Computed values

At the r2SCAN level, wurtzite zinc sulfide shows a calculated bandgap of 2.63 eV. As measured, it has a band gap of 3.91 eV (2H, 2 K, gap at Gamma). According to PBE0@PBE, Ga2AlPAs2 (space group P3m1) has a calculated bandgap of 2.24 eV. According to PBE0, RbCd$_{4}$P$_{3}$ (space group R$\bar{3}$m) (lattice parameters set to KCd$_{4}$P$_{3}$ values) has a calculated bandgap of 1.15 eV. According to PBE0@PBE, Ga$_{2}$AlSb$_{3}$ (space group Imm2) (pressurized to 4.5 GPa) has a calculated bandgap of 1.89 eV. According to HSE06, WAs (space group I41md) (on the lattice of TaAs) has a calculated bandgap of 0.00 eV. At the PBE level, alpha-gallium oxide (space group R$\bar{3}$c) shows a calculated bandgap of 2.44 eV. When Ga2O3 (R-3c) is measured, the band gap is 5.1 eV (α, corundum). At the rSCAN level, LaBiAl$_{2}$O$_{6}$ (space group P$\bar{3}$m1) shows a calculated bandgap of 2.59 eV. According to PBE, HfTa$_{3}$ (space group Cmmm) (uniaxial strain ∥ [001]: -3%) has a calculated bandgap of 0.00 eV. According to HSE06@PBE, wurtzite cadmium telluride (space group P6$_{3}$mc) has a calculated bandgap of 1.49 eV. When CdTe (P63mc) is measured, the band gap is 1.47 eV (film, UV-Vis absorption). At the PBE+D3(BJ) level, MoVS$_{2}$Te$_{2}$ (space group P$\bar{6}$m2) shows a calculated bandgap of 0.00 eV. According to PBEsol, aluminum phosphide (AlP) (space group R$\bar{3}$m) (pressurized to 12 GPa) has a calculated bandgap of 0.26 eV. As measured, AlP (F-43m) at ambient pressure has a band gap of 2.45 eV (300 K, indirect). At the GW (G0W0 from PBE) level, MoSSe (space group P-6m2) (+2.25% shear strain between [1-100] and [0001]) shows a calculated bandgap of 1.12 eV. As measured, MoSSe (P3m1) has an optical gap of 1.78 eV (film, 1 layer, 0 K, photoluminescence of the neutral exciton). At the PBE level, body-centered cubic tungsten (biaxially strained by +1% in the (001) plane) shows a calculated bandgap of 0.00 eV. When unstrained W (Im-3m) is measured, the band gap is 0 eV (a metal, no gap). According to r2SCAN+rVV10, HfSnS$_{4}$ (space group P$\bar{4}$m2) (pressurized to 6 GPa) has a calculated bandgap of 0.00 eV. At the r2SCAN level, LaYO3 (space group P3m1) shows a calculated bandgap of 4.56 eV. According to HSE06, ordered Ge$_{0.25}$Si$_{0.75}$ (space group Pmc2$_{1}$) (shear strain of +2.25% between the [001] and [100] directions) has a calculated bandgap of 0.81 eV.